Simulation summary

formula, symmetry, case, theory, remark, result, experimental value
AgCuNiSn, "Pmm2, #25", +1.5% axial strain in the [001] direction, PET-OMat-S (machine-learned potential), -, mean atomic volume 15.6 Å³ per atom, -
Ga7AlAs8, "P-4m2, #115", -, GGA-PBE, -, calculated direct band gap 0.714 eV, -
Sr2TaO2S2, "Imm2, #44", -, MACE-MPA-0 (machine-learned potential), -, heat of formation -2.25 eV atom⁻¹, -
Y4PSe3, "Pm-3m, #221", in the Y4PTe3 lattice, r2SCAN+rVV10, doubtful, "near-Fermi-level density of states (DOS, window half-width ≈ 0.2 eV) 0.544 states/eV per atom", -
germanium disulfide, "P4_2/mnm, #136", -, PET-OMat-S (machine-learned potential), -, mean atomic volume 20.9 Å³ per atom, GeS2 (I-42d): volume = 22.88 Å³/atom (diffraction)
Pb2BiTaO6, "Amm2, #38", -2.25% biaxial strain parallel to (001), GGA-PBEsol, doubtful, harmonic mean of the directional hole effective masses 0.847 m₀, -
KFeCl3, "Pnma, #62", -, LDA, -, magnetic moment 0.80 μB per atom, -
NbSiC2, "P3m1, #156", -1.6% biaxial strain parallel to (0001), PET-OMat-S (machine-learned potential), -, strain energy E_s 7.112 meV per atom; average in-plane stress (σ_xx + σ_yy)/2 (tensile > 0) -5.657 GPa, -
La3NiPbO8, "Cmcm, #63", -, PBE+U, -, heat of formation -2.67 eV atom⁻¹, -
SnTaGe2, "P3m1, #156", -, PET-OMAD-S (machine-learned potential), -, G_VRH 6.29 GPa; VRH Young's modulus 18.17 GPa; C11 65.36 GPa; C12 42.57 GPa; C13 69.97 GPa; C33 107.6 GPa, -
TaSi4CGe4, "Cm, #8", -, GGA-PBEsol, -, d_avg (Ta site to first-shell neighbours) 2.042 Å, -
In6Se7, "P2_1/m, #11", -, PET-OMAD-S (machine-learned potential), -, heat of formation -0.47 eV atom⁻¹, -
zircon-type ScPO4, I41/amd, +1.5% uniaxial strain along [110], HSE, -, calculated direct band gap 7.092 eV, -
YIn2AlO6, "R3, #146", in the ScIn2AlO6 lattice, SevenNet-l3i5 (machine-learned potential), -, lowest ω_opt(Γ) (< 0 if imaginary) 141.0 1/cm, -
Mg3Li2Au, "P-3m1, #164", +1.5% biaxial strain parallel to (10-10), PET-OMat-S (machine-learned potential), -, strain energy E_s 2.012 meV per atom; average in-plane stress (σ_xx + σ_yy)/2 (tensile > 0) 1.161 GPa, -
vanadium disulfide, -, two-dimensional crystal, MS2, -, highest spin magnetic moment among all atomic sites 0.904 μB, -
PbAl2TiO6, "I-42m, #121", -, RPBE, -, mean atomic volume 10.7 Å³ per atom, -
Au2PdIn, "P3m1, #156", -, LDA, doubtful, mean magnitude of the group velocity on the Fermi surface 7.469 10⁵ m/s, -
Na2Cl3, "R-3c, #167", -, PET-MAD-S 1.6 (machine-learned potential), -, heat of formation -1.44 eV atom⁻¹, -
demicheleite-(Br) (bismuth sulfobromide), -, "uniaxial strain ∥ [001]: +2.4%, transverse dimensions constant", PBE+D3(BJ), -, ⟨d_NN⟩ 2.769 Å; minimum first-shell coordination distance d_min of Br 3.050 Å; d_max from Br to its first coordination shell 3.050 Å, -
Cd2Zn3S3Se2, "R3m, #160", -0.8% biaxial strain parallel to (0001), LDA, -, calculated direct band gap 1.015 eV, -
LiOH, P21/m, -, PBE+D3(BJ), -, mean bond length between the Li site and its 11 nearest neighbours 2.280 Å, -
GaAlO3, "R-3c, #167", in the InAlO3 lattice, PBE+D3(BJ), -, harmonic mean of the directional hole effective masses 0.622 m₀, -
FeCoPtNi, Pmmm, at 3 GPa, GGA-PBE, -, d_max from Co to its first coordination shell 2.603 Å; volumetric change -1.415 %, -